Computed values

Within r²SCAN, Cs2Sb2O5 (space group P1) is found to have an energy separation between the two highest valence bands of 0.32 eV.
Within r²SCAN, MoMn3Pd12 (space group P4/mmm) is found to have a Mo local moment of 0.21 μ_B.
Y8P3Te4S (space group R-3m) was studied in r2SCAN+rVV10, where its N(E_F) with SOC equals 0.32 per eV per atom.
SrLaAgS3 (space group Cmcm) was studied in r2SCAN+rVV10 shifted to the HSE06 gap, where its refractive index n (λ → ∞) equals 2.42, its clamped-ion dielectric permittivity ε(∞) equals 5.84, its RI at 589 nm equals 2.56, its birefringence Δn at long wavelengths equals 0.057, its Δn(589 nm) equals 0.061 and its Abbe number (ν_d) equals 13.
Within r²SCAN, Fe3Co3Si2 (space group R3m) is found to have a J_s of 1.48 T and a P(E_F) of 100 %. In the lab, Fe1.5Co1.5Si (alloy, Fm-3m) shows a saturation moment per atom of 1.405 μB (1.8 K, SQUID magnetometry).
Within r²SCAN, NaBaScSi2O7 (space group P21/m) is found to have a per-atom electron population of the occupied Ba(5p) states of 5.9, a VBM-referenced center of mass of the occupied Ba 5p partial DOS of -10.25 eV, a per-atom electron population of the occupied Sc(3d) states of 1.2, a VBM-referenced center of mass of the occupied Sc 3d partial DOS of -2.75 eV, a per-atom electron population of the occupied Si(3p) states of 0.9 and a VBM-referenced center of mass of the occupied Si 3p partial DOS of -3.80 eV.
Within r2SCAN+rVV10, Tl3Bi2PuS6 (space group C2/m) is found to have a first-neighbor distance r(Pu–S) of 2.80 Å, a first-neighbor distance r(Bi–S) of 2.83 Å and a first-neighbor distance r(Tl–S) of 3.19 Å.
Within r2SCAN+rVV10, YCmSe3 (space group Cmcm) is found to have a valence-band separation E_v1 − E_v2 within the VBM spin channel of 0.21 eV.
Within r²SCAN, Cs2RbHg2F7 (space group I4/mmm) is found to have an E_hull of 7 meV atom⁻¹, a cohesive energy of 3.08 eV atom⁻¹, a ρ of 5.94 g/cm3 and a spin-orbit-corrected formation energy per atom of -2.301 eV atom⁻¹.
Within HSE06, NdScNpO6 (space group P-31c) (remark: 4f levels left out) is found to have a computed smallest direct gap of 3.95 eV.
La3CoC4 (space group C2/m) was studied in r²SCAN, where its La 5d PDOS at E_F (states/eV/La atom) equals 0.27, its La 4f PDOS at E_F (states/eV/La atom) equals 0.042, its Co 3d PDOS at E_F (states/eV/Co atom) equals 0.18 and its C 2p PDOS at E_F (states/eV/C atom) equals 0.067.
Within r2SCAN with spin–orbit coupling, Rb2NaScBr6 (space group I4/m) is found to have a SOC-induced valence-band spin splitting of 0.00 meV, a spin-splitting parameter α of the valence band of 0.00 eV Å, a conduction-band spin splitting Δ_c of 0.00 meV and a conduction-band spin-splitting constant α of 0.00 eV Å.
Within r²SCAN, Cu18Ga (space group R-3) is found to have a volume of 12 Å^3/atom.
CaLaMg2 (space group P4/mmm) was studied in r²SCAN, where its volume equals 32 Å^3/atom.
Within r²SCAN, La2MnPt4Ga3 (space group P-4m2) is found to have a per-atom electron population of the occupied Pt(5d) states of 8.9, an occupied Pt 5d band center relative to the Fermi level of -3.74 eV, a per-atom electron population of the occupied Ga(4s) states of 1.2, an occupied Ga 4s band center relative to the Fermi level of -6.93 eV, a per-atom electron population of the occupied Ga(4p) states of 2.2 and an occupied Ga 4p band center relative to the Fermi level of -3.30 eV.
Within r2SCAN+rVV10, SnSbAsSe (space group R3m) is found to have a VBM-referenced center of mass of the occupied Se 4p partial DOS of -2.90 eV.
LiMn3S4F2 (space group P-3m1) was studied in r2SCAN+rVV10, where its main component V_zz of the EFG tensor at Li equals -0.02 ×10²¹ V/m², its main component V_zz of the EFG tensor at F equals -5.24 ×10²¹ V/m² and its electric field gradient asymmetry η at the fluorine nucleus equals 0.00.
Within r²SCAN, CaY2Rh3 (space group P4/mmm) is found to have a 450 nm reflectance of 34 %, a 550 nm reflectance of 47 %, a 633 nm reflectance of 55 % and a 650 nm reflectance of 58 %.
Within r2SCAN+rVV10, Cs2TlCa2Cl7 (space group I4/mmm) is found to have a computed smallest direct gap of 5.12 eV and a computed band gap including spin-orbit coupling of 4.49 eV.
Ba3CrPu2O9 (space group P-3m1) was studied in HSE06, where its computed band-gap energy equals 1.7 eV.
K2CrSb2S6 (space group C2/m) was studied in r2SCAN+rVV10, where its E_f equals -0.8 eV atom⁻¹.
La2In3Ge3 (space group Pmmm) was studied in r²SCAN (remark: metallic, and in good metals electrons carry most of the heat), where its bulk modulus divided by modulus of rigidity equals 2.02, its longitudinal acoustic velocity equals 3.83 km/s, its transverse elastic wave velocity v_t equals 2.09 km/s, its average sound velocity equals 2.33 km/s, its θ_Debye equals 239 K and its κ_min equals 0.53 W/m·K.
Within r2SCAN+rVV10, Rb2AmBr6 (space group C2/m) is found to have an E_hull of 49 meV atom⁻¹, a cohesive energy of 3.18 eV atom⁻¹, a ρ of 4.79 g/cm3 and a spin-orbit-corrected formation energy per atom of -1.745 eV atom⁻¹.
RaPb4S5 (space group Immm) was studied in r2SCAN+rVV10 shifted to the HSE06 gap, where its computed onset–gap separation (E_onset − E_gap) equals 0.16 eV, its threshold energy for direct absorption of 10 per micrometer equals 2.37 eV, its coefficient of direct absorption for 589 nm light equals 5.4 per μm and its ideal solar cell efficiency for a 0.5 μm thick absorber with direct absorption only equals 25.3 %.